gallium aluminum nitride (GaAlN2) [#122] | PET-OMAD-S (machine-learned potential) (remark: without LO-TO splitting) | top zone-centre optical mode 704 cm-1
ZrSiO [P4/nmm] | DFT (PBE) | lowest optical phonon frequency at Γ (imaginary shown as negative) 146.4 cm-1
zinc-blende AlP [F-43m], +0.5% biaxial strain in the (001) plane | PBE+D3 | mean atomic volume 20.6 Å³ per atom
iridium disulfide [#136] | DFT (r2SCAN) | density of states N(E) averaged over approximately EF ± 0.2 eV 0.869 states/eV per atom
2H-tin disulfide, (0001) in-plane biaxial strain of -3%, no out-of-plane cell relaxation | PBE+D3(BJ) | mean distance to the closest neighbouring atom 2.551 Å | shortest S–neighbor distance in the first coordination shell 2.551 Å | maximum first-shell bond length around sulfur 2.551 Å
boron nitride [#187] | PBEsol on HSE06 bands + spin-orbit coupling | directionally averaged electron mobility at 300 K 34.74 cm² V⁻¹ s⁻¹ | in-plane (basal) electron mobility at 300 K 50.07 cm² V⁻¹ s⁻¹ | c-axis component of the electron mobility tensor at 300 K 4.063 cm² V⁻¹ s⁻¹ | mean μe in the strained plane at 300 K 50.07 cm² V⁻¹ s⁻¹ | 300 K electron mobility, perpendicular to the plane of strain 4.063 cm² V⁻¹ s⁻¹ | one-third of the trace of the hole mobility tensor at 300 K 89.99 cm² V⁻¹ s⁻¹; vs lab value: BN (cubic, F-43m): electron mobility = 200 cm²/(V s) (300 K), hole mobility = 500 cm²/(V s) (300 K, p-type, acceptor concentration 5e18 cm-3); BN (zincblende, F-43m): electron mobility = 200 cm²/(V s) (n-type, highest achieved, donor density 6e16 cm-3)
TaTiGe2Si2 [#22], fixed HfTiGe2Si2 cell | DFT (PBEsol) | e-ph coupling constant 0.340 | average distance an electron travels between collisions at 300 K 11.18 nm
vanadium tantalum nitride (VTaN2) [#44], fixed VWN2 cell | DFT (r2SCAN) (remark: doubtful) | density of states N(E) averaged over approximately EF ± 0.2 eV 0.064 states/eV per atom
CaCu2Si2 [I4/mmm] | AM05 | density of states N(E) averaged over approximately EF ± 0.2 eV 0.299 states/eV per atom
wurtzite ZnO [P63mc], -2.25% biaxial strain in the (0001) plane, other dimensions held | rigid-ion Morse (force field) | E_strained − E_unstrained 13.85 meV per atom | average in-plane normal stress (+ tensile, − compressive) -8.956 GPa
InAuPdAg [P3m1] | SevenNet-0 (machine-learned potential) (remark: without LO-TO splitting) | top zone-centre optical mode 180 cm-1
BaGaSiH [Cm] | DFT-LDA | mean atomic volume 19.4 Å³ per atom; vs lab value: BaGaSiH (P3m1): volume = 21.11 Å³/atom (diffraction)
Heusler ScNi2Sn [#225] | MACE-MPA-0 (machine-learned potential) | formation enthalpy -0.56 eV/atom
magnesium titanium selenide (MgTiSe3) [#148] | DFT (PBE) | lowest optical phonon frequency at Γ (imaginary shown as negative) 52.49 cm-1
Mg2Si [Fm-3m], +1.5% uniaxial strain along [001] | r²SCAN+rVV10 | mean atomic volume 21.2 Å³ per atom; vs lab value: unstrained Mg2Si (Fm-3m): volume = 21.22 Å³/atom (diffraction)
B1 sodium hydride, under an applied pressure of 6 GPa | DFT (PBE) | mean atomic volume 11.8 Å³ per atom; vs lab value: NaH (Fm-3m) at ambient pressure: volume = 14.53 Å³/atom (diffraction)
hafnium zirconium niobium nitride (HfZr2NbN4) [#187] | DFT (r2SCAN) | density of states N(E) averaged over approximately EF ± 0.2 eV 0.352 states/eV per atom | isotropic shear modulus μ (Hill approximation) 161.0 GPa | polycrystalline Young's modulus (Hill) 405.0 GPa | elastic constant C11 526.0 GPa | elastic constant C12 153.6 GPa | elastic constant C13 148.9 GPa
rock-salt LiCl [Fm-3m], +3% biaxial strain in the (110) plane, other dimensions held | PET-MAD-S 1.6 (machine-learned potential) | E_strained − E_unstrained 7.679 meV per atom | average in-plane normal stress (+ tensile, − compressive) 2.294 GPa
Al3N2P [P3m1] | DFT (PBEsol) | lowest optical phonon frequency at Γ (imaginary shown as negative) 114.7 cm-1 | e-ph resistivity at 300 K (I ∥ ab) 41.11 μΩ-cm | c-axis ρe-ph at 300 K 56.22 μΩ-cm | average distance an electron travels between collisions at 300 K 9.274 nm
nickel monoboride [#63], under biaxial strain of -3.6% in the (100) plane | DFT (PBEsol) | e-ph coupling constant 0.210 | average distance an electron travels between collisions at 300 K 13.18 nm
HfSiC2 [#115] | SCAN | mean atomic volume 13.0 Å³ per atom
defect chalcopyrite zinc gallium telluride | PET-OMAD-S (machine-learned potential) | mean atomic volume 29.5 Å³ per atom
K2O6BrCl [#160] | DFT (PBEsol) | calculated band gap 4.26 eV
rock-salt scandium arsenide [#225] | AM05 | density of states N(E) averaged over approximately EF ± 0.2 eV 0.139 states/eV per atom | isotropic shear modulus μ (Hill approximation) 56.40 GPa | polycrystalline Young's modulus (Hill) 140.5 GPa | elastic constant C11 213.2 GPa | elastic constant C12 31.46 GPa | elastic constant C44 40.58 GPa
alpha-boron suboxide, under biaxial strain of -1% in the (0001) plane | LAK | mean atomic volume 7.3 Å³ per atom; vs lab value: unstrained B6O (R-3m): volume = 7.34 Å³/atom (diffraction)
Zr-Ni compound Zr2Ni [#140], under an applied pressure of 6 GPa | EAM (force field) | mean atomic volume 17.0 Å³ per atom; vs lab value: Zr2Ni (I4/mcm) at ambient pressure: volume = 18.32 Å³/atom (diffraction)
LiC [Immm], at 2 GPa | DFT (PBEsol) | calculated minimum direct band gap 3.319 eV
rock-salt calcium oxide, under biaxial strain of +1.2% in the (001) plane | GW (G0W0@LDA) | calculated band gap 6.10 eV; vs lab value: unstrained CaO (Fm-3m): band gap = 6.9 eV (direct, optical)
SrIr2 [Fd-3m], +1.5% biaxial strain in the (001) plane | PET-MAD-S 1.6 (machine-learned potential) | E_strained − E_unstrained 4.820 meV per atom | average in-plane normal stress (+ tensile, − compressive) 2.609 GPa
MgO [Fm-3m], -1.2% biaxial strain in the (111) plane | WC | mean atomic volume 9.2 Å³ per atom; vs lab value: unstrained MgO (Fm-3m): volume = 9.34 Å³/atom (300 K, diffraction)
rhombohedral antimony, under biaxial strain of +2% in the (0001) plane | DFT (PBEsol) (remark: doubtful) | isotropically averaged Drude plasma energy 2.896 eV | in-plane Drude plasma frequency 3.227 eV | mean ρ0 × λ over crystal directions 58.86 10⁻¹⁶ Ω m² | basal-plane ρλ 50.19 10⁻¹⁶ Ω m² | ρ0λ along c 89.93 10⁻¹⁶ Ω m²
cesium gold sulfide (CsAu3S2) [#164] | DFT (r2SCAN) | mean atomic volume 30.0 Å³ per atom; vs lab value: volume = 28.11 Å³/atom (diffraction)